First-principles data

HSEsol gives Ba24In15SbP32 [P1] a V/N of 29.4 Å³/atom.
r²SCAN gives orthorhombic Fe2GaB2 [#63] a V/N of 9.8 Å³/atom.
HSE predicts that orthorhombic MgBe2F6 [#72] has a V/N of 13.5 Å³/atom.
r²SCAN+U predicts that triclinic Li15CuNi4(PO4)8 [#1] has a V/N of 10.9 Å³/atom.
r²SCAN gives tetragonal Zr6Os4Tl3 [#139] a V/N of 20.1 Å³/atom.
r²SCAN gives hexagonal ThAgZn [#194] a V/N of 22.1 Å³/atom.
r²SCAN predicts that monoclinic Rh5Cd2SiB2 [#10] (spin-paired calculation) has a V/N of 13.3 Å³/atom.
GGA-PBEsol gives monoclinic Y5AlSi6O21 [#5] a V/N of 12.2 Å³/atom.
r²SCAN gives RbKBa5Nb8O26 [P4/mmm] a V/N of 15.7 Å³/atom.
r²SCAN+rVV10 predicts that tetragonal PtZn3 [#139] has a V/N of 13.8 Å³/atom.
r²SCAN predicts that orthorhombic HoCoC2 [#38] has a V/N of 11.7 Å³/atom.
r²SCAN gives tetragonal Mg2ZnO3 [#139] a V/N of 9.4 Å³/atom.
r²SCAN predicts that tetragonal PrMnB4 [#139] has a V/N of 11.2 Å³/atom.
r²SCAN predicts that orthorhombic Fe2NiSi3 [#19] (spin-paired calculation) has a V/N of 10.7 Å³/atom.
r²SCAN+D4 predicts that monoclinic Lu2HfS5 [#12] has a V/N of 23.5 Å³/atom.
r²SCAN predicts that tetragonal Ba4La2Cu4Ta2O17 [#123] has a V/N of 13.1 Å³/atom.
r²SCAN+rVV10 predicts that tetragonal SrPbTe2 [#141] has a V/N of 35.7 Å³/atom.
r²SCAN gives InSn2S4 [Cmmm] a V/N of 24.2 Å³/atom.
r²SCAN predicts that tetragonal CaIrGe3 [#107] has a V/N of 19.5 Å³/atom.
r²SCAN+rVV10 predicts that Ra4P2S [I-42d] has a V/N of 35.5 Å³/atom.
r²SCAN+rVV10 gives W23Sn3Bi3 [P4mm] a V/N of 18.8 Å³/atom.
r²SCAN gives orthorhombic osmium disilicide [#64] a V/N of 14.1 Å³/atom.
B3LYP predicts that rhombohedral Rh16(BO3)15(NO3) [#146] has a V/N of 9.2 Å³/atom.
r²SCAN gives cubic Zr6Sn2C [#225] a V/N of 20.5 Å³/atom.
r²SCAN+rVV10 predicts that Y6C5 [P-3m1] has a V/N of 20.2 Å³/atom.
r²SCAN+rVV10 predicts that orthorhombic Ba3TaF11 [#36] has a V/N of 15.2 Å³/atom.
r²SCAN gives monoclinic IrSiS [#14] a V/N of 15.9 Å³/atom.
r²SCAN predicts that trirutile LiTaWO6 has a V/N of 11.3 Å³/atom.
PBE0 predicts that CuHf3V8O24 [P-1] has a V/N of 13.4 Å³/atom.
r²SCAN predicts that rhombohedral NdMo6As2S6 [#148] has a V/N of 19.0 Å³/atom.
Experimentally, Fe3Si (Fm-3m) has a volume of 11.34 Å³/atom (diffraction). r²SCAN predicts that cubic triiron silicide [#221] has a V/N of 11.6 Å³/atom.
r²SCAN gives tetragonal Sc5Ge4 [#92] a V/N of 19.7 Å³/atom.